According to PET-OMat-S (machine-learned potential), Ba₃LaCu₄ (P4/mmm, tetragonal) has a volume of 29.2 Å³ per atom. According to PET-OMAD-S (machine-learned potential), MgCu₂SiSe₄ (I-42m, tetragonal) (remark: without LO-TO splitting) has a highest zone-center phonon frequency of 407 cm⁻¹. At the GAM level, Ga₆AlN₆Sb (R3m, rhombohedral) shows a density of states within about 0.4 eV of the Fermi level of 0.094 states/eV per atom. At the rVV10 level, C₁₆H₄Cl₄N₄ (P-1, triclinic) (+1% biaxial (010) strain at constant perpendicular cell length) shows an energy relative to the unstrained cell of 0.266 meV/atom and a mean in-plane stress, positive in tension of 0.330 GPa. According to r2SCAN, In3S4 (Fd-3m) (+2% biaxial strain in the (001) plane, other dimensions held) has a density of states within about 0.4 eV of the Fermi level of 0.339 states/eV per atom and a mean in-plane stress, positive in tension of 2.367 GPa. According to AM05, LaRuAl (C2/m, monoclinic) (remark: doubtful: it includes the strain energy of another functional's geometry) has a formation energy of -0.34 eV per atom. According to PBEsol+DMFT, Zr2MnZn (P4/mmm) (at 7.5 GPa) has a calculated band gap of 0.00 eV. At the LAK level, InSb (Cmcm, orthorhombic) ((100) in-plane biaxial strain of +1%) shows a calculated band gap of 0.00 eV. Experimentally, unstrained InSb (zincblende, F-43m) has a band gap of 0.18 eV (298 K). According to PBEsol, Cd₃ZnS₄ (R-3m, rhombohedral) (P = 12 GPa) has a volume of 16.8 Å³ per atom. At the MACE-MPA-0 (machine-learned potential) level, Ca2IrGaO6 (C2/m) shows a volume of 11.7 Å³ per atom. According to r²SCAN0, Li₂O (Pnma, orthorhombic) (+1.5% uniaxial deformation along [001], cell otherwise fixed) has a calculated band gap of 8.73 eV. When unstrained Li2O (Fm-3m) is measured, the band gap is 8.0 eV. At the PET-OMat-S (machine-learned potential) level, Fe₃Al₂Si₄ (Cmcm, orthorhombic) shows a volume of 12.5 Å³ per atom. Measurements on it find a volume of 12.81 Å³/atom (293 K, diffraction). According to MACE-MPA-0 (machine-learned potential), Y₄PdAu₂Zn (R-3m, rhombohedral) has a volume of 23.0 Å³ per atom. According to PET-OMAD-S (machine-learned potential), Zr₂Ti₄TaMoGe₄ (I4mm, tetragonal) has a volume of 16.5 Å³ per atom. At the TASK level, K₂NaTa₃O₉ (P-3m1, trigonal) (remark: doubtful) shows a hole mass (harmonic mean over directions) of 1.522 m_e. According to optB88-vdW, TlRbLa₂O₄ (P-6m2, hexagonal) has a bulk modulus of 73 GPa. According to HSE06, Y2Rh5P2 (P4/mmm) (remark: doubtful) has a density of states within about 0.2 eV of the Fermi level of 0.356 states/eV per atom. At the SevenNet-l3i5 (machine-learned potential) level, Sr₂Au₃AlSi₄ (P-4m2, tetragonal) shows an elastic constant C44 of 24.50 GPa, a Poisson's ratio (Hill average) of 0.383, a longitudinal speed of sound in a polycrystal of 3.947 km/s, a transverse speed of sound in a polycrystal of 1.717 km/s and an elastic Debye temperature of 211.6 K. According to r2SCAN, HfZrIr₂Co₂In₂ (P-4m2, tetragonal) ((001) in-plane biaxial strain of -0.8%) has a density of states within about 0.2 eV of the Fermi level of 0.316 states/eV per atom, a spin polarisation near the Fermi level of 75.84 %, a largest spin moment on one atom of 1.388 μB, an orbital moment of the most magnetic element of 0.033 μB and a mean in-plane stress, positive in tension of -1.761 GPa. According to r2SCAN, B-Ta2O5 (C2/c) (+1% biaxial strain in the (100) plane) has a calculated band gap of 3.64 eV. In the lab, unstrained Ta2O5 (phase not stated) shows a band gap of 3.9 eV. At the PET-OMat-S (machine-learned potential) level, HgCd3S4 (R3m) shows an elastic constant C44 of 15.29 GPa, a Poisson's ratio (Hill average) of 0.348, a longitudinal speed of sound in a polycrystal of 3.808 km/s, a transverse speed of sound in a polycrystal of 1.839 km/s and an elastic Debye temperature of 206.8 K. According to MS0, C₂₂H₁₂S₄ (P-1, triclinic) (P = 4 GPa) has a mean electron effective mass of 2.75 electron masses. At the PET-OMat-S (machine-learned potential) level, Zn₆S₅Te (R3, rhombohedral) shows a volume of 21.6 Å³ per atom. According to rMGGAC, CH₄N₂O (Pnma, orthorhombic) has a calculated smallest direct gap of 6.279 eV.